Calculated properties

formula & space group & method & remark & result & expt. \\
\hline
TaMnSi & P6̄2m & DFT-r2SCAN & - & largest atomic moment 2.56 μB; magnetisation 0.00 T; size of the spin polarisation at Fermi level 0.0 %; lead of parallel spins over the best other order -138 meV per magnetic atom & - \\
GdVWO₆ & P2₁ & DFT-r2SCAN & - & largest atomic moment 6.86 μB; magnetisation 0.00 T; lead of parallel spins over the best other order -10 meV per magnetic atom & - \\
RbAg2FeV2O8 & P-3 & DFT-r2SCAN & - & largest atomic moment 3.92 μB; magnetisation 0.00 T; lead of parallel spins over the best other order -5 meV per magnetic atom & ordered moment = 3.3 μB (for Fe, 1.5 K, neutron powder diffraction) \\
Fe2O(PO4)F & Cc & DFT-PBE & - & largest atomic moment 3.32 μB; magnetisation 0.00 T; lead of parallel spins over the best other order -406 meV per magnetic atom & - \\
hcp iron(I) hydride & - & DFT-PBE & - & largest atomic moment 1.86 μB; magnetisation 1.74 T; size of the spin polarisation at Fermi level 28 %; lead of parallel spins over the best other order 45 meV per magnetic atom & FeH (ε' (double hcp), P63/mmc): saturation moment per atom = 1.1 μB (0 K, approximate, x about 1) \\
Ni2MnGa & C2/m & DFT-r2SCAN & - & largest atomic moment 3.61 μB; magnetisation 1.12 T; size of the spin polarisation at Fermi level 14 %; lead of parallel spins over the best other order 22 meV per magnetic atom & Ni2MnGa (14M martensite): saturation magnetisation = 0.603 T (nominal composition); Ni2MnGa (Fm-3m): ordered moment = 2.27 μB (for Mn, 230 K, Mn on Mn site) \\
Mn₃PtN antiperovskite & - & DFT-r2SCAN & - & largest atomic moment 3.39 μB; magnetisation 0.00 T; size of the spin polarisation at Fermi level 0.0 %; lead of parallel spins over the best other order -109 meV per magnetic atom & - \\
NiMnFe₂O₆ & R3 & DFT-PBE & - & largest atomic moment 3.46 μB; magnetisation 0.59 T; lead of parallel spins over the best other order -106 meV per magnetic atom & - \\
MgMn2O4 & I41/amd & DFT-r2SCAN & - & largest atomic moment 3.24 μB; magnetisation 0.00 T; lead of parallel spins over the best other order -70 meV per magnetic atom & MgMn2O4 (phase not stated): saturation moment per atom = 0.029 μB (4.2 K, approximate) \\
EuTa₂Os₄Si₂ & I4/mmm & DFT-r2SCAN & - & largest atomic moment 6.62 μB; magnetisation 0.00 T; size of the spin polarisation at Fermi level 0.0 %; lead of parallel spins over the best other order -13 meV per magnetic atom & - \\
Sr3Mn4Si2As2 & I4/mmm & DFT-r2SCAN & - & largest atomic moment 3.87 μB; magnetisation 0.00 T; size of the spin polarisation at Fermi level 0.0 %; lead of parallel spins over the best other order -334 meV per magnetic atom & - \\
EuPt4B & P6/mmm & DFT-r2SCAN & - & largest atomic moment 6.68 μB; magnetisation 0.79 T; size of the spin polarisation at Fermi level 64 %; lead of parallel spins over the best other order 5 meV per magnetic atom & - \\
CaOsSiO₅ & C2/c & DFT-r2SCAN & - & largest atomic moment 0.65 μB; magnetisation 0.00 T; lead of parallel spins over the best other order -119.6 meV per magnetic atom & - \\
MnNiP & Pnma & DFT-PBE & - & largest atomic moment 2.24 μB; magnetisation 0.75 T; size of the spin polarisation at Fermi level 52 %; lead of parallel spins over the best other order 30 meV per magnetic atom & - \\
Rb2CrP2 & C2/m & r2SCAN+rVV10 & - & largest atomic moment 1.86 μB; magnetisation 0.00 T; lead of parallel spins over the best other order -31 meV per magnetic atom & - \\
Y3Fe2Co7 & R-3m & DFT-r2SCAN & - & largest atomic moment 2.87 μB; magnetisation 0.93 T; size of the spin polarisation at Fermi level 34 %; lead of parallel spins over the best other order 126 meV per magnetic atom & - \\
MnCu₃Ge₂ & P4mm & r2SCAN+rVV10 & - & largest atomic moment 3.60 μB; magnetisation 0.50 T; size of the spin polarisation at Fermi level 12 %; lead of parallel spins over the best other order 15 meV per magnetic atom & - \\
NaTlFe₂O₆ & R3 & r2SCAN+U & - & largest atomic moment 3.66 μB; magnetisation 0.87 T; size of the spin polarisation at Fermi level 100 %; lead of parallel spins over the best other order 23.2 meV per magnetic atom & - \\
CoVAsO₆ & P4₂nm & DFT-PBE & - & largest atomic moment 0.68 μB; magnetisation 0.00 T; lead of parallel spins over the best other order -9 meV per magnetic atom & - \\
quadruple perovskite LaCu₃Mn₄O₁₂ & - & DFT-r2SCAN & - & largest atomic moment 2.73 μB; magnetisation 0.60 T; size of the spin polarisation at Fermi level 100 %; lead of parallel spins over the best other order 33 meV per magnetic atom & - \\
Zr₆FeSn₂ & P6̄2m & DFT-r2SCAN & - & largest atomic moment 1.81 μB; magnetisation 0.00 T; size of the spin polarisation at Fermi level 0.0 %; lead of parallel spins over the best other order -5.7 meV per magnetic atom & - \\
KCuCrF₆ & P4mm & r2SCAN+U & - & largest atomic moment 2.33 μB; magnetisation 0.00 T; lead of parallel spins over the best other order -45 meV per magnetic atom & - \\
KLa2NiO5 & P21/c & r2SCAN+U & the magnetic order is undecided & largest atomic moment 0.86 μB; magnetisation 0.09 T; lead of parallel spins over the best other order 0.0 meV per magnetic atom & - \\
LiFeF4 & P21/c & r2SCAN+U & - & largest atomic moment 4.03 μB; magnetisation 0.00 T; lead of parallel spins over the best other order -57 meV per magnetic atom & - \\